DFT results

* OsAl₂ (space group No. 139): B3LYP calculated bandgap energy 1.32 eV
* yttrium chloride (space group No. 12): r2SCAN+D3 lattice parameter along the a axis 6.870 Å, lattice constant b 11.852 Å, c 6.371 Å, beta 110.88 °; vs lab value: a = 6.92, b = 11.94, c = 6.44 Å (diffraction, on the paper's own axes)
* scheelite-type BaWO4 (space group I41/a), on the r2SCAN structure: B3LYP calculated bandgap energy 6.65 eV
* K₂PdSe₁₀ (space group No. 55): GGA-PBE lattice parameter along the a axis 8.610 Å, lattice constant b 16.847 Å, c 11.439 Å